{"compound": "wurtzite CdS", "space_group": "P63mc", "system": "-1% biaxial strain in the (10-10) plane", "lab value": "unstrained CdS (P63mc): volume = 25.12 Å³/atom (diffraction)", "method": "PBEsol", "volume [Å³/atom]": 24.6}
{"compound": "Be4CdSnS6", "space_group": "P2/m", "method": "HSE12s", "remark": "doubtful: it relaxed to a cell whose proportions differ from the given one's by over 8%", "volume [Å³/atom]": 16.2}
{"compound": "TaNb4N5", "space_group": "R-3m", "system": "at 4.5 GPa", "method": "r2SCAN", "volume [Å³/atom]": 10.6}
{"compound": "RuCu2Al3", "space_group": "P-3m1", "method": "PET-OMat-S (machine-learned potential)", "volume [Å³/atom]": 13.3}
{"compound": "C2N4O4S3", "space_group": "C2/c", "system": "at 3 gigapascals", "lab value": "C2N4O4S3 (C2/c) at ambient pressure: volume = 15.61 Å³/atom (293 K, diffraction)", "method": "r2SCAN+D3(BJ)", "volume [Å³/atom]": 13.0}
{"compound": "CaTe", "space_group": "Pm-3m", "lab value": "CaTe (Fm-3m): volume = 31.93 Å³/atom (diffraction)", "method": "LDA", "volume [Å³/atom]": 27.7}
{"compound": "strontium digallide", "space_group": "P6/mmm", "system": "under uniaxial strain of +3% in the [1-100] direction", "method": "PBEsol+D3(BJ)", "volume [Å³/atom]": 24.6}
{"compound": "HfTi3Se8", "space_group": "C2/m", "system": "+1.5% biaxial strain in the (001) plane", "method": "PBEsol", "volume [Å³/atom]": 22.0}
{"compound": "CdZn7O8", "space_group": "P3m1", "system": "-1% isotropic strain within the (11-20) plane", "method": "MACE-MPA-0 (machine-learned potential)", "volume [Å³/atom]": 12.8}
{"compound": "Ti4Mn3Pd", "space_group": "P4/mmm", "system": "+1.6% uniaxial strain along [110]", "method": "r2SCAN", "remark": "doubtful", "volume [Å³/atom]": 14.2}
{"compound": "rock salt plutonium bismuthide", "method": "r2SCAN", "volume [Å³/atom]": 33.9}
{"compound": "Y5Cu4Ga", "space_group": "P4/mmm", "system": "-2.4% uniaxial strain along [001]", "method": "PBEsol", "volume [Å³/atom]": 20.2}